First-principles data

When monoclinic H2IO2Y (space group #11) is calculated with r²SCAN+rVV10, the enthalpy of formation is -2.1 eV atom⁻¹.
When rhombohedral BaNi2O8P2 (space group #148) is calculated with r²SCAN+U, the maximum atomic magnetic moment μ_max is 1.72 μ_B, the saturation magnetic polarisation J_s is 0.00 T and the energy change from FM to the most stable non-FM ordering is -6 meV per magnetic atom. As measured, it has an ordered moment of 2 μB (for Ni, 4.2 K, neutron diffraction).
We ran DFT-PBE on Na2CuP (space group Cmcm) and found that its enthalpy of formation is -0.4 eV atom⁻¹.
When monoclinic AlBr2LiSe (space group #9) is calculated with DFT (r2SCAN), the ρ is 3.30 g/cm³, the signed distance to the hull of all other phases (positive above) is 23 meV per atom and the cohesive energy E_c is 3.43 eV atom⁻¹.